At the DFT (PBEsol) level, fcc cobalt shows a density of states within about 0.2 eV of the Fermi energy of 1.144 states/eV per atom, an average vF of 3.727 10⁵ m/s, a near-EF spin polarization of -73.64 %, a G_Hill of 118.2 GPa, a Hill-averaged Young's modulus of 305.9 GPa and a max. atomic spin moment ms of 1.585 μ_B. In experiments on it, the Young's modulus is 199.7 GPa (β (fcc), 298 K). In experiments on Co (P63/mmc), the shear modulus is 80 GPa (298 K). In experiments on Co (cubic close-packed (fcc), nanocrystalline, Fm-3m), the ordered moment is 1.8 μB (film, 21.6 nm, for Co, 300 K, SQUID magnetometry). At the DFT-LDA level, RbYAl8 in C2/m (+1% biaxial strain in the (010) plane) (remark: doubtful) shows a density of states within about 0.2 eV of the Fermi energy of 0.284 states/eV per atom. According to LAK, Nb4Te3 in R-3m has a density of states within about 0.2 eV of the Fermi energy of 0.976 states/eV per atom. At the r2SCAN meta-GGA level, TiNbO4 in P-4m2, no. 115 shows a density of states within about 0.2 eV of the Fermi energy of 0.593 states/eV per atom, a near-EF spin polarization of 98.10 % and a max. atomic spin moment ms of 0.511 μ_B. According to WC, Ag2Cu2SeTe in P4mm has a density of states within about 0.2 eV of the Fermi energy of 0.136 states/eV per atom. At the PW91 level, AlBNP in Cm, no. 8 shows a density of states within about 0.2 eV of the Fermi energy of 0.130 states/eV per atom. At the r2SCAN+D4 level, Sb2AlP2As in P3m1, no. 156 shows a density of states within about 0.2 eV of the Fermi energy of 0.089 states/eV per atom. According to r2SCAN meta-GGA, CrNbN2 in P4/mmm, no. 123 (under uniaxial strain of +1.6% in the [001] direction) has a density of states within about 0.2 eV of the Fermi energy of 0.426 states/eV per atom, an average vF of 6.198 10⁵ m/s, a near-EF spin polarization of 7.90 % and a max. atomic spin moment ms of 2.911 μ_B. At the PBE+D3 level, Al in Fm-3m shows a density of states within about 0.2 eV of the Fermi energy of 0.375 states/eV per atom, an average vF of 14.93 10⁵ m/s, a G_Hill of 36.61 GPa, a Hill-averaged Young's modulus of 95.93 GPa, a νH of 0.310 and a polycrystalline longitudinal sound velocity of 6.902 km s⁻¹. Experimentally, it has a shear modulus of 26 GPa (fcc), a Young's modulus of 70 GPa (thin rod), a Poisson's ratio of 0.33 (cast) and a longitudinal speed of sound of 6.26 km/s (293 K, isotropic solid). According to r2SCAN meta-GGA, Sr2VReO6 in Fm-3m has a density of states within about 0.2 eV of the Fermi energy of 0.410 states/eV per atom, a near-EF spin polarization of 23.61 % and a max. atomic spin moment ms of 0.611 μ_B. At the DFT (PBEsol) level, Sr2MnVO6 in Fm-3m, no. 225 (remark: doubtful) shows a density of states within about 0.2 eV of the Fermi energy of 0.198 states/eV per atom, a near-EF spin polarization of -72.86 % and a max. atomic spin moment ms of 2.225 μ_B. At the WC level, WReO6 in P4/mmm, no. 123 shows a density of states within about 0.2 eV of the Fermi energy of 0.170 states/eV per atom. At the DFT (PBE) level, GeSi4C4Sn in Imm2, no. 44 (biaxially strained by +2% in the (001) plane) shows a density of states within about 0.2 eV of the Fermi energy of 0.108 states/eV per atom and a mean in-plane stress (negative in compression) of 5.358 GPa. According to r2SCAN meta-GGA, Ti2WPtSi4 in Pm (at 4 GPa) has a density of states within about 0.2 eV of the Fermi energy of 0.365 states/eV per atom. According to RPBE, TiAlB4 in Pmmm, no. 47 (in the ZrAlB4 lattice) has a density of states within about 0.2 eV of the Fermi energy of 0.187 states/eV per atom. According to AM05, NaHgSc2Te4 in P4/mmm, no. 123 has a density of states within about 0.2 eV of the Fermi energy of 0.321 states/eV per atom. At the DFT (PBE) level, InScMn2O6 in P-3m1, no. 164 shows a density of states within about 0.2 eV of the Fermi energy of 0.149 states/eV per atom, a near-EF spin polarization of 9.97 % and a max. atomic spin moment ms of 3.806 μ_B. According to LAK, PbBi in P-6m2, no. 187 has a density of states within about 0.2 eV of the Fermi energy of 0.628 states/eV per atom and an average vF of 9.960 10⁵ m/s. At the TPSS level, MnFe3 in C2/m, no. 12 shows a density of states within about 0.2 eV of the Fermi energy of 1.625 states/eV per atom and an average vF of 2.921 10⁵ m/s. According to WC, Ti2TaWRu4 in P4/mmm, no. 123 has a density of states within about 0.2 eV of the Fermi energy of 1.230 states/eV per atom. According to AM05, V2HfTa2C5 in Immm (+1.6% biaxial strain in the (010) plane) (remark: doubtful: the k-mesh, or the interpolation on it, may be too coarse) has a density of states within about 0.2 eV of the Fermi energy of 0.390 states/eV per atom. According to r2SCAN+SOC, ThPt3 in Pm-3m, no. 221 has a density of states within about 0.2 eV of the Fermi energy of 0.606 states/eV per atom and an average vF of 1.727 10⁵ m/s. At the r2SCAN meta-GGA level, TaTiWMo in Pmmn, no. 59 shows a density of states within about 0.2 eV of the Fermi energy of 0.962 states/eV per atom. According to DFT (PBEsol), SrPbO3 in P3m1 (remark: doubtful) has a density of states within about 0.2 eV of the Fermi energy of 0.059 states/eV per atom.